First-principles data

| Formula | Symmetry | Case | Method | Remark | Result | experiment |
|---|---|---|---|---|---|---|
| rhombohedral RbBe₂BO₃F₂ | R32 | -2.4% equibiaxial strain in (0001) | GGA-PBEsol | - | lattice constant a 4.341 Å; lattice constant c 20.40 Å; density 2.996 g/cm³; mean distance to the nearest neighbour 1.602 Å; shortest distance from F to its first shell of neighbours 1.540 Å; longest distance from F to its first shell of neighbours 1.540 Å | unstrained RbBe2BO3F2 (R32): a = 4.434, c = 19.758 Å (single crystal, X-ray diffraction) |
| monoclinic MnCo₃ | P2/m | - | GGA-PBEsol | - | net magnetic moment 2.06 μB/atom | Co0.75Mn0.25 (alloy, Fm-3m): saturation moment per atom 0.5 μB (magnetisation) |
| InScSTe₂ | - | nanosheet | HSEsol | doubtful | ionization energy 5.37 eV | - |
| cubic Mo₆CoIr | Pm3̄ | +1.5% equibiaxial strain in (111) | PW91 | - | density of states within about 0.2 eV of the Fermi level 1.266 states/eV per atom; spin polarisation near the Fermi level -10.85 %; largest spin moment on one atom 1.176 μB | - |
| ZrTi3Si2Ge2 | Pm | - | LAK | - | density of states within about 0.2 eV of the Fermi level 0.382 states/eV per atom | - |
| cubic elemental silver | Fm3̄m | - | WC | - | density of states within about 0.2 eV of the Fermi level 0.263 states/eV per atom; mean Fermi velocity 14.19 10⁵ m/s | - |
| TiMoC | P3m1 | - | r²SCAN | - | density of states within about 0.2 eV of the Fermi level 0.458 states/eV per atom; mean Fermi velocity 2.047 10⁵ m/s | - |
| PbSrHfSnO6 | Pmmm | on the lattice of BaSrHfSnO6 | GGA-PBE | doubtful | hole mass (harmonic mean over directions) 1.602 m_e | - |
| trigonal Sn₂S₃Te | P3m1 | - | PBE+D3(BJ) | - | density of states within about 0.2 eV of the Fermi level 0.233 states/eV per atom | - |
| MgS2 | R-3m | - | HSE06@PBE | - | calculated smallest direct gap 2.176 eV | - |
| orthorhombic WCrGe₂Si₂ | Amm2 | +1% equibiaxial strain in (100) | GGA-PBE | - | energy relative to the unstrained cell 3.555 meV/atom; mean in-plane stress, positive in tension 4.141 GPa | - |
| omega-phase titanium | - | 6 GPa | GGA-PBE | - | calculated band gap 0.00 eV | Ti (P63/mmc) at ambient pressure: band gap 0 eV (a metal, no gap) |